1. Pd₂NiCd (Pmm2, no. 25): SevenNet-0 (machine-learned potential) Hill-averaged shear modulus GH 25.65 GPa, VRH-averaged elastic modulus E 72.51 GPa, Poisson's ratio (Voigt–Reuss–Hill average) 0.414, polycrystalline longitudinal sound velocity 4.088 km/s, speed of sound (shear waves, polycrystal) 1.569 km/s, Debye temperature ΘD from the average sound velocity 213.4 K
2. W₂MoCrN₄ (P-3m1, no. 164): SevenNet-0 (machine-learned potential) Hill-averaged shear modulus GH 68.54 GPa, VRH-averaged elastic modulus E 194.1 GPa, C11 547.0 GPa, C12 374.6 GPa, C13 227.5 GPa, C33 711.1 GPa
3. Ta₄HfC₅ (C2/m, no. 12): PET-OMAD-S (machine-learned potential) Hill-averaged shear modulus GH 160.6 GPa, VRH-averaged elastic modulus E 406.9 GPa; vs experiment: Ta0.8Hf0.2C (alloy, Fm-3m): Young's modulus 484 GPa (nanoindentation)
4. Mo3Pd (Pm-3m): EAM (force field) Hill-averaged shear modulus GH 40.03 GPa, VRH-averaged elastic modulus E 110.2 GPa, C11 176.2 GPa, C12 134.2 GPa, C44 61.58 GPa, Poisson's ratio (Voigt–Reuss–Hill average) 0.376
5. Hf₂TiP₂O (I4/mmm, no. 139): SevenNet-0 (machine-learned potential) Hill-averaged shear modulus GH 60.85 GPa, VRH-averaged elastic modulus E 160.3 GPa, C11 229.4 GPa, C12 156.4 GPa, C13 73.81 GPa, C33 253.7 GPa
6. InGaAlSb₃ (P3m1, no. 156): PBE (remark: doubtful) Hill-averaged shear modulus GH 23.57 GPa, VRH-averaged elastic modulus E 59.62 GPa, C11 75.98 GPa, C12 28.60 GPa, C13 21.53 GPa, C33 85.49 GPa
7. SnPbGe₂ (P-4m2, no. 115): PBE Hill-averaged shear modulus GH 21.85 GPa, VRH-averaged elastic modulus E 55.42 GPa, C11 71.71 GPa, C12 18.33 GPa, C13 29.77 GPa, C33 59.41 GPa
8. NbMoN2 (Imm2): MACE-MPA-0 (machine-learned potential) Hill-averaged shear modulus GH 154.9 GPa, VRH-averaged elastic modulus E 409.4 GPa, Poisson's ratio (Voigt–Reuss–Hill average) 0.322, polycrystalline longitudinal sound velocity 8.277 km/s, speed of sound (shear waves, polycrystal) 4.241 km/s, Debye temperature ΘD from the average sound velocity 646.8 K
9. tin (P6₃/mmc, no. 194): GFN1-xTB (tight binding) Hill-averaged shear modulus GH 18.87 GPa, VRH-averaged elastic modulus E 51.08 GPa, C11 84.23 GPa, C12 46.51 GPa, C13 43.36 GPa, C33 89.42 GPa; vs experiment: Sn (I41/amd): Young's modulus 44.3 GPa (tensile); Sn (β, I41/amd): shear modulus 18.4 GPa (293 K)
10. PtPdNi₂ (R3m, no. 160): PET-OMat-S (machine-learned potential) Hill-averaged shear modulus GH 78.93 GPa, VRH-averaged elastic modulus E 209.1 GPa, C11 328.4 GPa, C12 154.5 GPa, C13 125.2 GPa, C33 320.8 GPa
11. Cd2HfSnO6 (P4/m): MACE-MPA-0 (machine-learned potential) Hill-averaged shear modulus GH 74.68 GPa, VRH-averaged elastic modulus E 195.4 GPa, C11 229.2 GPa, C12 125.8 GPa, C13 113.4 GPa, C33 399.0 GPa
12. ZrGe4SiN8 (C2/m): PET-OMat-S (machine-learned potential) Hill-averaged shear modulus GH 136.4 GPa, VRH-averaged elastic modulus E 331.7 GPa
13. Pb₂CGe (P-4m2, no. 115): MACE-MPA-0 (machine-learned potential) Hill-averaged shear modulus GH 17.25 GPa, VRH-averaged elastic modulus E 46.82 GPa, C11 85.34 GPa, C12 34.15 GPa, C13 47.55 GPa, C33 63.06 GPa
14. Mg₂SnGeO₆ (R3, no. 146): rigid-ion Morse (force field) Hill-averaged shear modulus GH 106.9 GPa, VRH-averaged elastic modulus E 272.8 GPa, C11 350.6 GPa, C12 128.2 GPa, C13 131.6 GPa, C33 339.8 GPa
15. Li3Sb (Fm-3m), on the lattice of Li3Bi: LDA Hill-averaged shear modulus GH 25.61 GPa, VRH-averaged elastic modulus E 58.62 GPa, C11 41.11 GPa, C12 20.65 GPa, C44 46.51 GPa
16. TiMoS₄ (P-6m2, no. 187): GFN1-xTB (tight binding) (remark: doubtful: it relaxed to a cell whose proportions differ from the given one's by over 8%) Hill-averaged shear modulus GH 18.57 GPa, VRH-averaged elastic modulus E 50.01 GPa, C11 138.9 GPa, C12 49.67 GPa, C13 15.28 GPa
17. cubic SrF2 (Fm-3m): PBEsol Hill-averaged shear modulus GH 34.66 GPa, VRH-averaged elastic modulus E 89.76 GPa, C11 125.7 GPa, C12 46.47 GPa, C44 31.70 GPa; vs experiment: shear modulus 35 GPa (298 K, ultrasonic pulse superposition), Young's modulus 88 GPa (298 K), C11 128.2 GPa (fluorite, single crystal, 77 K, ultrasonic), C12 45 GPa (single crystal), C44 32.91 GPa (fluorite, single crystal, 77 K, ultrasonic)
18. Ti₂TaVC₄ (C2/m, no. 12): SevenNet-l3i5 (machine-learned potential) Hill-averaged shear modulus GH 169.2 GPa, VRH-averaged elastic modulus E 419.8 GPa, Poisson's ratio (Voigt–Reuss–Hill average) 0.241, polycrystalline longitudinal sound velocity 8.064 km/s, speed of sound (shear waves, polycrystal) 4.712 km/s, Debye temperature ΘD from the average sound velocity 716.6 K
19. Fe₂CoNi (Cmcm, no. 63): PET-OMat-S (machine-learned potential) Hill-averaged shear modulus GH 60.50 GPa, VRH-averaged elastic modulus E 163.1 GPa
20. Zn₂SeTe (P3m1, no. 156): PET-OMat-S (machine-learned potential) Hill-averaged shear modulus GH 22.60 GPa, VRH-averaged elastic modulus E 58.37 GPa, C11 79.09 GPa, C12 35.69 GPa, C13 23.75 GPa, C33 94.64 GPa
21. mercuric sulfate (Pmn2₁, no. 31): PBEsol Hill-averaged shear modulus GH 19.37 GPa, VRH-averaged elastic modulus E 52.80 GPa
22. h-boron nitride: LDA Hill-averaged shear modulus GH 95.13 GPa, VRH-averaged elastic modulus E 232.2 GPa, C11 904.1 GPa, C12 206.9 GPa, C13 -2.39 GPa; vs experiment: Young's modulus 84 GPa (hexagonal, ceramic), C11 788 GPa (hexagonal layered, Brillouin scattering), C12 130 GPa (hexagonal, highly oriented pyrolytic); BN (cubic, F-43m): shear modulus 409 GPa (isotropic average)
23. antifluorite lithium telluride: PET-OMAD-S+D3(BJ) (machine-learned potential) Hill-averaged shear modulus GH 17.48 GPa, VRH-averaged elastic modulus E 44.81 GPa, C11 51.68 GPa, C12 25.45 GPa, C44 21.19 GPa, Poisson's ratio (Voigt–Reuss–Hill average) 0.282
24. YSc2AlN4 (Pm): PET-OMAD-S (machine-learned potential) Hill-averaged shear modulus GH 51.02 GPa, VRH-averaged elastic modulus E 137.1 GPa, Poisson's ratio (Voigt–Reuss–Hill average) 0.343, polycrystalline longitudinal sound velocity 7.245 km/s, speed of sound (shear waves, polycrystal) 3.542 km/s, Debye temperature ΘD from the average sound velocity 499.1 K
25. tin dioxide (Pbcn, no. 60), on the lattice of PbO2: r2SCAN Hill-averaged shear modulus GH 70.15 GPa, VRH-averaged elastic modulus E 166.5 GPa, Poisson's ratio (Voigt–Reuss–Hill average) 0.187, polycrystalline longitudinal sound velocity 5.484 km/s, speed of sound (shear waves, polycrystal) 3.404 km/s; vs experiment: unstrained SnO2 (P42/mnm): Young's modulus 263 GPa (298 K), Poisson's ratio 0.29 (298 K); unstrained SnO2 (cassiterite, P42/mnm): longitudinal speed of sound 6.95 km/s (mean value for mineral); unstrained SnO2 (rutile, P42/mnm): shear modulus 101.8 GPa, transverse speed of sound 3.75 km/s (polycrystal)
26. Hg5S2Se2Te (R3m): Stillinger-Weber (force field) Hill-averaged shear modulus GH 18.13 GPa, VRH-averaged elastic modulus E 48.91 GPa, C11 76.85 GPa, C12 42.47 GPa, C13 40.05 GPa, C33 86.73 GPa
27. In₄Sb₃P (P-43m, no. 215): MACE-MPA-0+D3(BJ) (machine-learned potential) Hill-averaged shear modulus GH 17.40 GPa, VRH-averaged elastic modulus E 46.59 GPa, C11 61.04 GPa, C12 41.89 GPa, C44 25.93 GPa, Poisson's ratio (Voigt–Reuss–Hill average) 0.339
28. GeHf₃O₈ (C2, no. 5): PET-OMat-S (machine-learned potential) Hill-averaged shear modulus GH 15.81 GPa, VRH-averaged elastic modulus E 44.57 GPa, Poisson's ratio (Voigt–Reuss–Hill average) 0.409, polycrystalline longitudinal sound velocity 5.310 km/s, speed of sound (shear waves, polycrystal) 2.082 km/s, Debye temperature ΘD from the average sound velocity 231.6 K
29. MgTe (F-43m): PBE Hill-averaged shear modulus GH 16.12 GPa, VRH-averaged elastic modulus E 41.52 GPa, C11 43.44 GPa, C12 27.22 GPa, C44 25.46 GPa
30. manganese disulfide (Pnma, no. 62): PET-OMat-S (machine-learned potential) (remark: doubtful: it relaxed to a cell whose proportions differ from the given one's by over 8%) Hill-averaged shear modulus GH 33.20 GPa, VRH-averaged elastic modulus E 82.05 GPa
31. PbSrGe₂O₆ (P4/mmm, no. 123): SevenNet-0 (machine-learned potential) Hill-averaged shear modulus GH 95.28 GPa, VRH-averaged elastic modulus E 237.4 GPa, C11 249.6 GPa, C12 107.8 GPa, C13 108.8 GPa, C33 251.0 GPa
32. Mg₂STe (P3m1, no. 156): PBEsol Hill-averaged shear modulus GH 13.75 GPa, VRH-averaged elastic modulus E 37.34 GPa, C11 64.92 GPa, C12 36.16 GPa, C13 31.76 GPa